When Au3In in Pm-3m is calculated with HSE06, the theoretical band gap is 0.00 eV.

We ran r²SCAN+rVV10 on PbB2GeO6 in #148 and found that its hole mass (harmonic mean over directions) is 1.674 m_e.

We ran r2SCAN on NbAs in I41md (+5.4% shear strain between [100] and [001]) and found that its energy relative to the unstrained cell is 13.92 meV/atom and its shear stress is 4.926 GPa.

When hexagonal trilithium phosphide in #194 is calculated with MACE-MPA-0 (machine-learned potential), the volume is 14.8 Å³/atom. When it is measured, the volume is 14.63 Å³/atom (167 K, diffraction).

We ran r2SCAN on La2AsSe in #166 and found that its resistivity times mean free path, ρλ (in the basal plane) is 19.47 10⁻¹⁶ Ω m² and its resistivity times mean free path, ρλ (along c) is 19.66 10⁻¹⁶ Ω m².

When MoHfN in #129 is calculated with PET-MAD-S 1.6 (machine-learned potential), the bulk modulus is 236 GPa.

We ran SCAN on Ga2PdAgTi2 in #187 and found that its volume is 15.4 Å³/atom.

When ordered Ga1.5Al0.5NSb in #160 is calculated with r²SCAN+SOC, the volume is 18.3 Å³/atom.

When ordered Sr0.5Ca0.5S in #166 is calculated with r2SCAN, the hole mass (harmonic mean over directions) is 0.542 m_e, the shear modulus (Hill average) is 38.39 GPa, the Young's modulus (Hill average) is 93.91 GPa, the elastic constant C11 is 104.4 GPa and the elastic constant C12 is 29.09 GPa.

We ran HSE06 on ordered In0.2Ga0.8As in #160 (remark: without LO-TO splitting) and found that its top optical phonon is 278 cm-1.

When Cs2Au2Zn2TeSe3 in Cm is calculated with r²SCAN+D4, the hole mass (harmonic mean over directions) is 0.672 m_e and the energy of mixing from CsAuZnSe2 and CsAuZnTe2 in the Cmme structure is 4.916 meV/atom.

When B2NP in P-4m2 is calculated with PBEsol, the shear modulus (Hill average) is 214.9 GPa, the Young's modulus (Hill average) is 492.6 GPa, the elastic constant C11 is 516.6 GPa, the elastic constant C12 is 39.50 GPa and the elastic constant C13 is 118.7 GPa.

We ran r2SCAN on ordered Hg0.25Zn0.75S in #8 (under 0.5 GPa pressure) and found that its lowest optical phonon at the zone centre (negative if imaginary) is 30.00 cm⁻¹.

We ran LDA on Al4CO4 in Cmc21 (+0.5% biaxial strain in the (001) plane) and found that its volume is 12.1 Å³/atom. Experimentally, unstrained Al4CO4 (Cmc21) has a volume of 12.46 Å³/atom (diffraction).

When AuS (gold monosulfide) in #12 ((100)-plane biaxial strain: -2.25%) is calculated with AM05 (remark: doubtful), the theoretical smallest direct gap is 1.457 eV.

When ordered Fr2KI0.5Br2.5 in #8 is calculated with r2SCAN, the mean electronic relative permittivity is 2.570 and the long-wavelength refractive index (mean over directions) is 1.603.

We ran HSE06 on PbMg2HgTe4 in P2/m and found that its volume is 29.2 Å³/atom.

We ran rMS-RPBEl on SnZn2Ba2As in #187 and found that its density of states within about 0.2 eV of the Fermi level is 0.741 states/eV per atom.

We ran rVV10 on ZrMoS2Te2 in P-6m2 and found that its density of states within about 0.2 eV of the Fermi level is 0.592 states/eV per atom, its spin polarisation near the Fermi level is 20.79 %, its shear modulus (Hill average) is 18.66 GPa, its Young's modulus (Hill average) is 48.85 GPa, its elastic constant C11 is 117.4 GPa and its elastic constant C12 is 45.13 GPa.

When NiTaGe in #187 is calculated with OFR2, the volume is 14.0 Å³/atom.

We ran rev-vdW-DF2 on ordered SbSi0.75Ge0.25S in #121 and found that its theoretical band gap is 0.00 eV.

When Ga2ScLa in #123 (+1% strain applied along the [001] axis) is calculated with r²SCAN+SOC, the volume is 22.5 Å³/atom.

We ran HSE06 on ordered Cd0.5Mg0.5S0.25Te0.75 in #156 and found that its volume is 31.7 Å³/atom.

We ran r2SCAN on Sc2O in #186 (remark: doubtful) and found that its resistivity from phonons at 300 K (in the basal plane) is 118.7 μΩ cm, its resistivity from phonons at 300 K (along c) is 150.6 μΩ cm, its electron-phonon coupling constant λ is 0.979 and its electrons' mean free path at 300 K is 1.257 nm.

We ran r2SCAN on CuZrTi4 in #123 and found that its density is 5.560 g/cm³, its mean distance to the nearest neighbour is 2.777 Å, its lattice constant a is 2.934 Å, its lattice constant c is 12.01 Å and its mean distance from the Ti site to its first shell of neighbours is 2.901 Å.

When ordered Ge0.125Si0.875C in #216 is calculated with PET-OMAD-S (machine-learned potential), the Vickers hardness (empirical estimate) is 25.58 GPa, the longitudinal speed of sound in a polycrystal is 10.98 km/s, the transverse speed of sound in a polycrystal is 6.860 km/s and the elastic Debye temperature is 1026 K.

When Hg7SeTe6 in #160 is calculated with PBEsol (remark: without LO-TO splitting), the top optical phonon is 157 cm-1.

We ran r2SCAN on monoclinic hafnium(IV) oxide (under 6 GPa pressure) and found that its shear modulus (Hill average) is 113.8 GPa, its Young's modulus (Hill average) is 286.9 GPa, its Poisson's ratio (Hill average) is 0.261, its longitudinal speed of sound in a polycrystal is 5.766 km/s and its transverse speed of sound in a polycrystal is 3.282 km/s. As measured, HfO2 (P21/c) at ambient pressure has a shear modulus of 109.2 GPa (powder, sonic resonance at room temperature). As measured, HfO2 (monoclinic, P21/c) at ambient pressure has a Young's modulus of 240 GPa (298 K). As measured, HfO2 (phase not stated) at ambient pressure has a Poisson's ratio of 0.25 (bulk value).

When Y4AsBi3 in #65 is calculated with mBEEF, the density of states within about 0.4 eV of the Fermi level is 0.145 states/eV per atom.

When Pb2AcNaS4 in #139 is calculated with r²SCAN+rVV10, the energy of formation is -1.45 eV/atom.

When TiO2 (titanium(IV) oxide) in #33 is calculated with HISS, the lowest optical phonon at the zone centre (negative if imaginary) is 27.98 cm⁻¹.

When HfAuAgLi2S4 in #23 is calculated with PBEsol, the energy of formation is -0.94 eV/atom.